Q: What does PBE+D3 give for a two-dimensional (2D) nanosheet of S3 Sb2 (biaxial strain ε$_∥$ = -0.5%)?
A: The VBM depth below vacuum is 5.72 eV.

Q: What does PBE give for Sn at the Hf position (Sn$_{\mathrm{Hf}}$) in hexagonal C1 Hf1 [P6$_3$/mmc, No. 194] (substitution level 1/16)?
A: The N(E) within ~0.4 eV of E$_F$ is 0.097 states/eV per atom.

When CdTe (F-43m) is measured, the volume is 34.01 Å³/atom (diffraction).
Q: What does Stillinger-Weber (force field) give for zinc-blende CdTe [F-43m]?
A: The average volume per atom is 34.4 A^3/atom.

As measured, bulk Te1 Zn1 (cubic, F-43m) has a band gap of 2.26 eV (300 K).
Task: estimate the HSE06 result for a (110)-oriented Te1 Zn1 surface (film 17.2 angstroms in thickness).
Answer: calculated E$_g$^dir 2.549 eV

Q: What does LDA give for a two-dimensional (2D) nanosheet of rhombohedral In1 S1 Sb1 Te2 [R3m, No. 160] (1-layer slab) (remark: doubtful)?
A: The CBM depth below vacuum is 5.52 eV.

Task: estimate the PBE result for the (001) surface of ZnSnO3 [C2/m] (6.0 Å film).
Answer: mean nearest-neighbor separation 1.957 Å, slab thickness d between the centres of the outermost atoms 4.766 Å and smallest interatomic separation 1.903 Å

When Al2 O3 (phase not stated) is measured, the mean surface energy is 0.905 J/m² (face).
Task: estimate the PBE result for a (11$\bar{2}$0)-oriented rhombohedral Al2 O3 surface [R$\bar{3}$, No. 148] (film 9.6 angstroms in thickness) (remark: doubtful: it includes the strain energy of another functional's geometry).
Answer: surface formation energy 1.65 J m-2

Q: What does PBEsol give for a (11$\bar{2}$0)-oriented rhombohedral Al2 As1 Bi1 surface [R3m, No. 160] (film 4.2 angstroms in thickness)?
A: The mean nearest-neighbor separation is 2.491 Å, the slab thickness d between the centres of the outermost atoms is 3.119 Å and the smallest interatomic separation is 2.410 Å.

Task: estimate the PBE+D3(BJ) result for a two-dimensional (2D) nanosheet of monoclinic S4 Sn1 V1 [P2/m, No. 10] (2-layer slab).
Answer: work function φ 5.96 eV

Q: What does PBEsol give for NaLiTa2O6 [R3]?
A: The static dielectric constant ε$_0$ is 17.5.

Q: What does r2SCAN+D3(BJ)-ATM give for a (110)-oriented chalcopyrite CuAlSe$_2$ surface (film 6.0 angstroms in thickness)?
A: The CBM depth below vacuum is 4.75 eV.

Task: estimate the HSE06 result for monoclinic O4 Sn1 Ti1 [P2$_1$/c, No. 14].
Answer: calculated E$_{gap}$ 3.46 eV

Q: What does PET-OMAD-S (machine-learned potential) give for tetragonal Ag1 Bi1 Br6 Cs1 Rb1 [P4mm, No. 99]?
A: The average volume per atom is 36.1 A^3/atom.

Q: What does PBE give for a (0001)-oriented rhombohedral In$_2$O$_3$ surface (film 7.3 angstroms in thickness) (remark: doubtful: it includes the strain energy of another functional's geometry)?
A: The surface formation energy is 1.10 J m-2.

Measurements on HfO2 (phase not stated) find an electron affinity of 2.7 eV.
Task: estimate the LDA result for a (100)-oriented tetragonal HfO$_2$ surface (film 9.0 angstroms in thickness).
Answer: CBM depth below vacuum 2.34 eV

Task: estimate the LDA result for orthorhombic C1 N3 Ti4 [Pmmm, No. 47].
Answer: N(E) within ~0.4 eV of E$_F$ 0.356 states/eV per atom

Task: estimate the PBE result for tetragonal Al2 Ga4 In1 N8 Sc1 [I$\bar{4}$m2, No. 119].
Answer: calculated E$_{gap}$ 1.69 eV

Task: estimate the LDA result for tetragonal Ge1 Mg1 N4 Si2 [I$\bar{4}$, No. 82].
Answer: formation energy per atom -0.94 eV atom⁻¹

Q: What does LDA give for monoclinic Pt2 S2 Se4 Sn1 [C2, No. 5]?
A: The hole eff. mass (directional harmonic avg.) is 0.632 mₑ.

Task: estimate the r2SCANh result for triclinic Al2 In3 P4 Sb1 [P1, No. 1].
Answer: calculated largest gap near E$_F$ 1.328 eV and calculated energy gap between occupied and unoccupied states 1.328 eV

Task: estimate the PBE result for Zr2TiSi3O12 [P2].
Answer: calculated E$_{gap}$ 4.15 eV

Task: estimate the r2SCAN result for the (010) surface of In3GaTe4 [P-1] (13.9 Å film) (remark: doubtful: it includes the strain energy of another functional's geometry).
Answer: surface formation energy 0.23 J m-2

Task: estimate the r2SCAN result for a (111)-oriented alpha-Li$_2$O surface (film 10.5 angstroms in thickness).
Answer: surface formation energy 0.65 J m-2

Task: estimate the LAK result for P substituting for O (site 1 of 3) in Ta2O5 [Cmmm] (1 in 20) (remark: doubtful: it includes the strain energy of another functional's geometry).
Answer: substitutional energy 8.29 eV